Calculated properties

[r2SCAN] Bi6In2N (Fm-3m) (remark: doubtful): density of states within about 0.2 eV of the Fermi energy = 0.575 states/eV per atom
[optB86b-vdW] PuSe (Pm-3m): volume per atom = 22.3 A^3/atom; vs measured: PuSe (Fm-3m): volume = 24.05 Å³/atom (diffraction)
[LDA] In2AuNi2Cu (Cmmm) (remark: doubtful: it includes the strain energy of another functional's geometry): heat of formation = -0.02 eV/atom
[PBEsol] Fe4La2AsPN2 (Amm2), moments aligned ferromagnetically (remark: doubtful): max. atomic spin moment ms = 0.319 μ_B